Compound & Symmetry & expt. & Functional & Volume [Å³/atom] \\
\hline
PaCo$_2$O$_6$ & P$\bar{3}$1m & - & r²SCAN+U & 10.7 \\
C$_{24}$H$_{12}$B$_2$N$_4$S$_4$ & P$\bar{1}$ & volume 12.53 Å³/atom (173 K, diffraction) & r²SCAN+rVV10 & 11.9 \\
In$_9$Ni$_2$Ba & P6/mmm & - & r2SCAN & 24.1 \\
C12H14ClNO2S & P-1 & - & r²SCAN+rVV10 & 10.0 \\
K2Li2SnTe4 & Fmm2 & - & r²SCAN+rVV10 & 31.2 \\
Ga$_3$IrY & Pm$\bar{3}$m & - & r2SCAN & 17.4 \\
CuRh$_3$Cr$_2$ & P4/mmm & - & r2SCAN & 13.3 \\
Al$_3$CrHf$_3$Ge$_2$ & P$\bar{6}$2m & - & r2SCAN & 16.9 \\
AuCu$_5$Pt$_2$ & I4/mmm & - & r2SCAN & 13.3 \\
MnNi2Cu & I-4m2 & - & r2SCAN & 11.4 \\
silver hexafluorophosphate (AgPF$_6$) & R$\bar{3}$m & - & r²SCAN+rVV10 & 11.4 \\
AlCu$_3$Pd$_{12}$ & P4/mmm & - & r2SCAN & 14.2 \\
AuSc$_2$YC & P4/mmm & - & r2SCAN & 19.5 \\
ErAu & Pm-3m & volume 21.94 Å³/atom (diffraction) & r2SCAN & 22.1 \\
AlGa$_2$IrGd$_3$Ge$_2$ & Amm2 & - & r2SCAN & 20.0 \\
VCa$_2$H$_6$ & Fm$\bar{3}$m & - & r2SCAN & 10.8 \\
ZnCeF$_6$ & R$\bar{3}$ & - & r2SCAN & 15.6 \\
Al$_3$PtTa$_2$ & R$\bar{3}$m & - & r2SCAN & 15.4 \\
ZrBiBa$_2$O$_6$ & P$\bar{1}$ & - & r2SCAN & 15.7 \\
ThFeRa$_2$O$_6$ & Fm$\bar{3}$m & - & r²SCAN+U & 15.7 \\
CaInUCl6 & P-31c & - & r²SCAN+U & 33.4 \\
ThLa$_4$P$_5$ & I4/m & - & r²SCAN+rVV10 & 27.0 \\
EuKPSe$_4$ & Pnma & volume 30.28 Å³/atom (170 K, diffraction) & r²SCAN+rVV10 & 28.7 \\
Mg$_5$Y$_4$Sr & P4/mmm & - & r2SCAN & 29.3 \\